Calculated properties

According to DFT-PBE, a neutral Va(Zn) center (site 2 of 2) in Zn5C2Te [P31m] (biaxial ε∥ = -2%, (0001) plane in the ordered lattice's basis, cell size 24 atoms) has a computed widest gap near the Fermi level of 0.402 eV and a computed gap between filled and empty levels of 0.000 eV.
According to DFT-PBE, a (101) film of Hf2Ge (about 8 Å thick, with Li for the outermost Hf) has a work function of 3.8 eV.
As measured, the (111) surface of Cu2O (Pn-3m) has an ionisation energy of 5.78 eV ((111) face, 90 K, 6 eV laser photoemission). According to DFT-PBE, the (111) surface of Cu2O [Pn-3m] (10.0 Å film) has an ionization potential of 4.8 eV.
According to DFT-PBE, Co5Ag2 [C2/m] has a net moment of 1.2 μB per atom.
According to DFT-PBE, AgSe3 [Im-3m] (remark: doubtful) has a density of states within about 0.4 eV of the Fermi level of 0.486 states/eV per atom.
At the DFT-PBE level, InGa2Al2Sb5 [Cm] shows a volume of 31 Å³ per atom.
At the DFT-PBE level, YIrC2 (010) [Amm2] (11.6 Å thin film) shows a work function of 4.2 eV.
According to PBE+D3(BJ), In2SeS [R3m] (remark: without LO-TO splitting) has a top optical phonon of 261 cm⁻¹.